[SOGGA11] Ti3PtZn2 (P-3m1): average volume per atom = 16.3 Å^3/atom
[GW (G₀W₀@r2SCAN)] AgIn2PS2 (I-4m2, No. 119), in the AgIn2AsS2 lattice: calculated bandgap = 0.92 eV
[MGGAC] Al5P2AsSb2 (R3m, No. 160): electron band mass = 0.36 m_0
[r2SCAN+D3(BJ)] VO2 (P63mc): lowest ω_opt(Γ) (< 0 if imaginary) = -526.9 1/cm
[GGA-PBEsol] Cd2MnO3 (P63mc, No. 186) (remark: not the ground state; doubtful: two programs disagree under PBEsol): maximum local spin moment = 3.882 Bohr magnetons
[GGA-PBEsol] La3YPd4O10 (Pm, No. 6): average volume per atom = 13.3 Å^3/atom
[GGA-PBEsol] YInAl2N4 (I-4, No. 82): Hill-averaged shear modulus GH = 57.74 GPa, E_VRH = 154.3 GPa, elastic tensor component C11 = 224.1 GPa, elastic tensor component C12 = 128.2 GPa, elastic tensor component C13 = 139.2 GPa
[DFT-LDA] YLuZr (P3m1, No. 156): average volume per atom = 25.1 Å^3/atom
[GGA-PBEsol] Na2CaGeCl6 (R3, No. 146), P = 1 GPa: average volume per atom = 24.5 Å^3/atom
[PBEsol+D3(BJ)] scheelite-type CaZnF4: average volume per atom = 12.3 Å^3/atom; vs experimental value: volume = 13.00 Å³/atom (diffraction)
[HSE06 hybrid DFT] Sr2YAuO6 (Fm-3m, No. 225): calculated min. direct gap = 3.590 eV
[optB86b-vdW] YCu4Ag (F-43m): average volume per atom = 14.9 Å^3/atom